Calculated properties

LiIn$_{3}$Sb$_{2}$Te$_{2}$ (P$\bar{4}$m2, tetragonal) was studied in PET-MAD-S 1.6 (machine-learned potential) (remark: without LO-TO splitting), where its highest optical phonon frequency at Γ equals 317 cm-1.

Within PBEsol, CeNi$_{2}$P$_{2}$ (I4/mmm, tetragonal) ((100) in-plane biaxial strain of +1.6%, no out-of-plane cell relaxation) is found to have a strain-induced change in total energy of 7.779 meV/atom and an average of the two in-plane principal stresses (tension taken as positive) of 5.341 GPa.

Within PET-MAD-S 1.6+D3(BJ) (machine-learned potential), C4Br6 (C2/m) is found to have an atomic volume of 30.3 Å³ per atom.

NaInMoF6 (P312) (on the lattice of NaInTiF6) was studied in PET-OMat-S (machine-learned potential), where its G$_{Hill}$ equals 9.43 GPa, its Young's modulus (Voigt–Reuss–Hill average) equals 25.26 GPa, its single-crystal elastic constant C11 equals 47.35 GPa, its single-crystal elastic constant C12 equals 27.53 GPa, its single-crystal elastic constant C13 equals 19.53 GPa and its single-crystal elastic constant C33 equals 26.03 GPa.

PbAg$_{2}$GeS$_{3}$Se (P2$_{1}$, monoclinic) was studied in r2SCAN, where its formation energy from the elements equals -0.39 eV atom⁻¹.

LiNbO2 (P63/mmc) (-3.6% uniaxial strain along [11-20], other dimensions held) was studied in TASK, where its average electron effective mass equals 1.24 m₀.

W4Ta3ReSn4 (Amm2) (on the lattice of W4ReMo3Sn4) was studied in HSE06, where its DOS within ~0.4 eV of E$_{F}$ equals 0.421 states/eV per atom.

La$_{2}$Co$_{3}$RuGe$_{4}$ (P$\bar{4}$m2, tetragonal) was studied in r2SCAN, where its magnetization M equals 0.16 μB/atom.

ZnMoSe$_{4}$ (P2/c, monoclinic) was studied in AM05, where its DOS within ~0.4 eV of E$_{F}$ equals 0.509 states/eV per atom.

Within DD-r2SCANH, γ-GaSe (R3m, rhombohedral) (+0.8% [1$\bar{1}$00] uniaxial strain) is found to have a calculated direct band gap of 2.031 eV. As measured, unstrained GaSe (R3m) has a band gap of 2.0 eV.

Ga2Te5 (I4/m) (+3% uniaxial strain along [100]) was studied in HSE06 (remark: doubtful), where its average electron effective mass equals 0.21 m₀.

Within mTASK, SrCaZr$_{2}$O$_{6}$ (P4/mmm, tetragonal) is found to have a median of the energy distribution of optical transitions of 10.27 eV.

Within GW (G0W0 from HSE06), Rb$_{2}$CaHgF$_{6}$ (Fm$\bar{3}$m, cubic) is found to have a calculated E$_{gap}$ of 7.39 eV.

Within TASK, K$_{4}$Pt$_{2}$Te$_{3}$Se (Cm, monoclinic) is found to have an orientationally averaged effective hole mass (harmonic average) of 1.574 m₀.

Within OFR2, MnFe$_{4}$PdPt$_{2}$ (Pmmm, orthorhombic) is found to have a magnetization M of 2.03 μB/atom.

V$_{2}$ZrCo$_{3}$ (P4/mmm, tetragonal) was studied in r2SCAN, where its magnetization M equals 0.83 μB/atom.

Fe$_{6}$GaTl (P4/mmm, tetragonal) (ε$_{biax}$ = -1.5% in the (001) plane) was studied in HSE06, where its DOS within ~0.2 eV of E$_{F}$ equals 0.370 states/eV per atom, its spin polarization P close to the Fermi level equals -33.56 % and its highest spin moment of any atom equals 2.951 μ_B.

Co$_{2}$Ir$_{3}$Al$_{4}$ (Pmmm, orthorhombic) (at the lattice parameters of Co$_{2}$Cu$_{3}$Al$_{4}$) was studied in PBEsol, where its average nearest-neighbor distance ⟨d$_{NN}$⟩ equals 2.403 Å and its mean distance between the iridium site and the 10 closest atoms equals 2.482 Å.

Within optB86b-vdW, Cr$_{5}$B$_{3}$ (I4/mcm, tetragonal) (ε$_{biax}$ = -0.75% in the (001) plane) is found to have a DOS within ~0.4 eV of E$_{F}$ of 0.819 states/eV per atom.

Within DD-r2SCANH, CTe$_{2}$ (P4$_{2}$/mnm, tetragonal) is found to have a calculated E$_{gap}$ of 2.49 eV.

Within HSE06, InGa2AlAs4 (I-4) is found to have a formation energy from the elements of -0.48 eV atom⁻¹.

Within r2SCAN, Cr$_{3}$Rh$_{4}$ (I4/mmm, tetragonal) (ε$_{biax}$ = +3% in the (001) plane) is found to have a (001) out-of-plane strain of -3.077 %.

Within PET-OMAD-S (machine-learned potential), beta-TeO$_{3}$ is found to have an atomic volume of 12.2 Å³ per atom. Experimentally, it has a volume of 11.35 Å³/atom (diffraction).

Within r2SCAN, CrTe (I-4m2) (remark: not the ground state) is found to have an atomic volume of 27.4 Å³ per atom. As measured, CrTe (P63/mmc) has a volume of 21.31 Å³/atom (diffraction).

InGaSSe (Pmn2$_{1}$, orthorhombic) (ε$_{biax}$ = +1% in the (001) plane) was studied in r2SCAN, where its maximum distance from S to its first-shell neighbors equals 2.544 Å and its (001) out-of-plane strain equals -0.280 %.

Within MS0, CuAg5 (Cmmm) is found to have a calculated E$_{gap}$ of 0.00 eV.

KBa$_{2}$BiO$_{5}$ (Immm, orthorhombic) (ε$_{biax}$ = -1.5% in the (010) plane) was studied in r2SCAN, where its calculated direct band gap equals 2.170 eV.

ordered HgS0.25Se0.25Te0.5 (C2, no. 5) was studied in PET-OMat-S+D3(BJ) (machine-learned potential), where its energy relative to the ordered I$\bar{4}$2m structure equals -8.227 meV/atom.

Sc4IrCu3 (P4/mmm) was studied in PBEsol, where its formation energy from the elements equals -0.45 eV atom⁻¹.

Within PBEsol, PbTa$_{2}$O$_{6}$ (P$\bar{3}$1m, trigonal) is found to have an average electron effective mass of 0.89 m₀.

Within PBEsol, WPt$_{5}$ (P4/mmm, tetragonal) (pressure: 10 GPa) is found to have an atomic volume of 14.6 Å³ per atom.

SrTiO$_{3}$ (Amm2, orthorhombic) was studied in HSE06, where its average electron effective mass equals 0.62 m₀. As measured, SrTiO3 (phase not stated) has an electron mass of 4.9 m_e (5.3e+20 carriers per cm³, 4.2 K, density-of-states, all ellipsoids, n-type hydrogen-reduced, magnetic susceptibility).